Computed values

According to r²SCAN+rVV10, tetragonal cesium tin iodide has a shear modulus μ of 8 GPa and a modulus of elasticity of 22 GPa.
According to r2SCAN meta-GGA, SrAcVTcO6 [C2/m] has a net magnetic moment μ of 0.0 μ_B/atom.
According to r2SCAN meta-GGA, Gd$_{5}$Rb$_{17}$O$_{16}$ [P2$_{1}$/m] (remark: the magnetic order is undecided) has a net magnetic moment μ of 0.0 μ_B/atom.
At the r2SCAN meta-GGA level, Nb3S7 [P-3] shows a mass density of 3.79 g/cm³, a decomposition energy (negative if stable) of 73 meV per atom, an E$_{coh}$ per atom of 5.03 eV atom⁻¹ and an electronic density of states at the Fermi level N(E$_{F}$) of 0.13 per eV per atom.
According to r2SCAN meta-GGA, Ga$_{2}$EuH$_{8}$ [C2/m] has a V/N of 12 Å³ per atom.
At the r2SCAN meta-GGA level, Eu5Nb4TcO20 [C2/c] (remark: the magnetic order is undecided) shows a net magnetic moment μ of 1.1 μ_B/atom.
According to HSE06 hybrid DFT, rhombohedral perovskite praseodymium aluminate (remark: 4f levels left out) has a calculated minimum direct band gap of 5.63 eV.
According to r2SCAN meta-GGA, Cu$_{3}$CsSe$_{2}$ [P$\bar{3}$m1] (remark: the crystal is unstable) has an energy released on O$_{2}$ uptake of 3.26 eV per molecule.
According to DD-r²SCANH with spin-orbit coupling, alpha-barium pentafluoroaluminate has a lowest direct band-to-band transition energy minus band gap in DD-r2SCANH of 0.00 eV.
At the r2SCAN meta-GGA level, Hf2ZrTi6 [P6/mmm] shows a mass density of 7.13 g/cm³, an E$_{coh}$ per atom of 5.16 eV atom⁻¹ and an electronic density of states at the Fermi level N(E$_{F}$) of 0.84 per eV per atom.
At the r²SCAN+U level, U$_{2}$CsO$_{6}$ [Imma] shows a formation energy per atom of -3.2 eV atom⁻¹. Measurements on Cs2U4O12 (α) find a formation enthalpy of -5571.8 kJ/mol, or -3.2082 eV/atom (298.15 K, solution calorimetry cycle).
According to r²SCAN+rVV10, niobium oxyphosphate (NbO(PO$_{4}$)) [C2] has a V/N of 12 Å³ per atom. Experimentally, NbO(PO4) (P4/n) has a volume of 11.97 Å³/atom (diffraction).
At the GGA-PBE level, CrHfTaO6 [P42nm] shows a calculated minimum direct band gap of 1.28 eV.
According to r²SCAN+U, Fe3Cr3O8 [Pmma] has a bipolar splitting of 1.22 eV.
At the HSE06 hybrid DFT level, ordered CsGe$_{0.5}$Si$_{0.5}$ [C2/c] shows a calculated minimum direct band gap of 1.96 eV.
According to r2SCAN meta-GGA, Hg$_{2}$Ag$_{7}$Cl$_{11}$ [C2/m] has a formation energy per atom of -0.7 eV atom⁻¹.